First-principles data

formula & space group & system & method & remark & result & measured \\
\hline
In$_{2}$GeSiO$_{7}$ & Cm & - & DFT (LDA) & doubtful: it includes the strain energy of another functional's geometry & heat of formation -2.24 eV/atom & - \\
CoPd$_{2}$Ni & Cm & - & DFT-PBE & - & a-axis lattice constant 8.886 Å; length of lattice vector b 2.691 Å; lattice constant c 4.547 Å; density 10.33 g/cm^3; average nearest-neighbour interatomic distance 2.558 Å; conventional unit cell angle β 102.4 deg & - \\
ordered Sc$_{0.75}$Ga$_{0.25}$N & P4/mmm & - & DFT-r2SCAN & - & average volume per atom 11.0 Å³/atom & - \\
AuGaSSe & I212121 & - & SevenNet-0 (machine-learned potential) & doubtful: it relaxed to a cell whose proportions differ from the given one's by over 8% & heat of formation -0.35 eV/atom & - \\
Sr$_{3}$Ni$_{2}$O$_{5}$F$_{2}$ & I4/mmm & - & DFT-r2SCAN & - & magnetic moment per atom 0.17 Bohr magnetons per atom & - \\
Ca2In2O5 & Ima2 & - & PBEsol+D3(BJ) & - & heat of formation -2.34 eV/atom & - \\
PdAg$_{3}$ & P$\bar{6}$m2 & - & CHGNet 0.3.0 (machine-learned potential) & - & average volume per atom 17.2 Å³/atom & - \\
Sr2ZrSnO6 & P4/mmm & - & TPSS & doubtful: it includes the strain energy of another functional's geometry & ΔE relative to Amm2 -0.05 meV per atom & - \\
15R-SiC & - & - & DFT-PBEsol & - & average volume per atom 10.8 Å³/atom & SiC (P3m1): volume = 10.34 Å³/atom (diffraction) \\
Pb$_{3}$ZrNb$_{2}$O$_{9}$ & Cm & - & DFT-r2SCAN & - & density of states within about 0.4 eV of the Fermi energy 0.298 states/eV per atom & - \\
CdBi$_{4}$Te$_{7}$ & P$\bar{3}$m1 & - & GLLB-SC & - & directionally averaged hole effective mass (harmonic mean) 0.196 m₀ & - \\
NaLaHf$_{2}$O$_{6}$ & P4/mmm & at 12 GPa & revPBE+U & - & average volume per atom 13.3 Å³/atom & - \\
NbMoIrAg & Pmm2 & - & DFT (LDA) & - & heat of formation 0.00 eV/atom & - \\
InHg$_{3}$O$_{2}$ & Pmma & - & DFT-PBE & - & average volume per atom 23.3 Å³/atom & - \\
RhNi & R-3m & - & DFT (LDA) & - & density of states within about 0.2 eV of the Fermi energy 1.989 states/eV per atom; mean Fermi speed 2.939 10⁵ m/s; spin polarisation of the electronic states near the Fermi level -5.44 %; highest spin moment of any atom 0.134 Bohr magnetons & - \\
cubic perovskite SrZrO$_{3}$ & - & +3% biaxial strain in the (111) plane & WC & - & directionally averaged hole effective mass (harmonic mean) 1.299 m₀; ΔE vs. the undeformed cell 22.00 meV per atom; average in-plane stress (tensile positive) 8.088 GPa & - \\
Ge$_{2}$SbGaTe$_{5}$ & P3m1 & - & LAK & - & density of states within about 0.2 eV of the Fermi energy 0.253 states/eV per atom & - \\
ordered Cd$_{0.5}$Zn$_{0.5}$O & P4/mmm & - & PBE+D3(BJ) & - & average volume per atom 12.3 Å³/atom & - \\
CoNi$_{2}$Ge$_{6}$ & I4/mmm & - & PET-OMat-S (machine-learned potential) & - & G$_{H}$ 31.44 GPa; E$_{Hill}$ 86.69 GPa; elastic modulus C$_{11}$ 158.7 GPa; elastic modulus C$_{12}$ 107.3 GPa; elastic modulus C$_{13}$ 92.99 GPa; elastic modulus C$_{33}$ 169.6 GPa & - \\
CoNiSi$_{2}$ & P2$_{1}$ & +3% uniaxial strain along [001] & PET-MAD-S 1.6 (machine-learned potential) & - & average volume per atom 10.8 Å³/atom & - \\
YBi$_{2}$O$_{4}$Cl & P4/mmm & +1.5% uniaxial strain along [001] & revTPSS & - & calculated direct band gap 1.709 eV & - \\
BaFe$_{2}$HfO$_{6}$ & R32 & - & PET-OMat-S (machine-learned potential) & not the ground state & average volume per atom 12.5 Å³/atom & - \\
Si$_{7}$C & Cm & - & DFT-PBEsol & - & average volume per atom 17.2 Å³/atom & - \\
I-AuBr & I41/amd & - & PBEsol0 & - & calculated band gap 2.54 eV & - \\
B2 CuPd & Pm-3m & -1% biaxial strain in the (001) plane & revPBE & - & average volume per atom 13.9 Å³/atom & unstrained CuPd (Pm-3m): volume = 13.34 Å³/atom (diffraction) \\
ordered Mg$_{0.5}$Zn$_{0.5}$O & P3m1 & at 7.5 GPa & PET-OMat-S (machine-learned potential) & - & average volume per atom 11.7 Å³/atom & - \\
K$_{2}$Na$_{2}$OI$_{2}$ & I4/mmm & +1.8% shear strain between [100] and [001] & DFT-r2SCAN & - & calculated band gap 2.00 eV & - \\
Pt$_{2}$CuAl$_{2}$ & P3m1 & - & EAM (force field) & - & average volume per atom 15.5 Å³/atom & - \\
In$_{6}$GeS & P$\bar{6}$m2 & at 2 GPa & DFT-PBE & - & a-axis lattice constant 4.827 Å; lattice constant c 11.83 Å; density 5.520 g/cm^3; average nearest-neighbour interatomic distance 2.716 Å; min. Ge–1NN distance 2.740 Å; largest Ge–ligand distance in the first coordination shell 2.787 Å & - \\
ThFeSe$_{3}$ & Cmcm & - & DFT-PBEsol & - & heat of formation -1.08 eV/atom & - \\
PbCdSe$_{2}$ & P$\bar{6}$m2 & - & PET-OMAD-S (machine-learned potential) & doubtful: it includes the strain energy of another functional's geometry & heat of formation -0.25 eV/atom & - \\
TiSiO4 & F-43m & - & DFT-PBE & - & heat of formation -2.91 eV/atom & - \\